Simulation summary

compound  symmetry  case  measured  functional  remark  result
kyanite (Al₂O₅Si)  P1̄  neutral missing silicon atom (site 1 of 2), 32-atom cell, μi = μi(pure element)  -  vdW-DF  doubtful: it includes the strain energy of another functional's geometry  energy of formation 13.59 eV
β-AlCo  -  -  -  PET-MAD-S 1.6 (machine-learned potential)  -  V/N 11.2 Å^3/atom
zinc-blende GaP  F-43m  (110) surface, 11.7 Å film  surface energy = 1.9 J/m² (zinc-blende, (110) face)  PBEsol+D3(BJ)  doubtful: it includes the strain energy of another functional's geometry  specific surface energy 1.18 J m-2
Ga₂InN₆Sc₃  P3m1  -  -  B3LYP  -  theoretical max. energy gap near EF 2.626 eV; theoretical energy separation between the highest filled and lowest empty states 2.626 eV
Ca₂ClN  P3̄m1  -  -  GGA-PBE  -  a 3.617 Å; lattice parameter c 6.891 Å
CuInP2Se6  P-31c  sheet, 1 layer  -  PBE+D3(BJ)  -  cleaving energy 0.37 J m-2
GaInNSb  Cm  nanosheet, 1L  -  GGA-PBEsol  doubtful  work function 4.55 eV
cubic FeO₃Sr  -  -  ordered moment = 2.96 μB (for Fe, at 2 K, by neutron diffraction, on a single crystal)  GGA-PBEsol  -  electronic density of states near the Fermi level (within about 0.4 eV) 0.248 states/eV per atom; spin polarization around the Fermi energy -34.73 %; largest atomic spin magnetic moment 2.687 μB
MoReS4  Pmmn  sheet, 4 layers  -  GGA-PBE  -  electronic density of states near the Fermi level (within about 0.2 eV) 0.459 states/eV per atom
Al₁₁Mn₄  P1̄  -  a = 5.088, b = 8.844, c = 5.056 Å (single crystal, 295 K, single-crystal XRD, on the paper's own axes)  GGA-PBE  -  a 5.024 Å; unit-cell edge length b 5.046 Å; lattice parameter c 8.770 Å
FLi  -  (110) surface plane, 9.9 Å slab  FLi (Fm-3m): surface energy = 0.34 J/m² (single crystal, solid-vapour)  SevenNet-0 (machine-learned potential)  -  specific surface energy 0.68 J m-2
Cu₂Zn  I4/mmm  (100) surface plane, 6.6 Å slab  -  GGA-PBE  -  work function 4.21 eV
Zr3Ag  P4/mmm  Sc substituting for Zr (site 1 of 2), under -1% of biaxial strain in the (001) plane, 8.33% Sc  -  GGA-PBEsol  -  a 4.301 Å; lattice parameter c 4.416 Å; avg. dopant–NN distance (12 neighbors) 3.074 Å; ΔV_atom/V_atom 0.298 %
ordered SnSSe₀.₅Te₀.₅  P1  neutral missing tellurium atom (site 1 of 2), 24-atom cell, μi = μi(pure element)  -  vdW-DF2  doubtful: it includes the strain energy of another functional's geometry  energy of formation -0.11 eV
Hf₂Se₁₂Sn₃Zr  -  nanosheet  -  GGA-PBEsol  doubtful: it includes the strain energy of another functional's geometry  formation enthalpy -0.76 eV atom⁻¹
rock-salt ClLi  Fm3̄m  neutral hydrogen at an interstitial site, 32 atoms/cell  -  GGA-PBEsol  -  maximum host-atom displacement 0.145 Å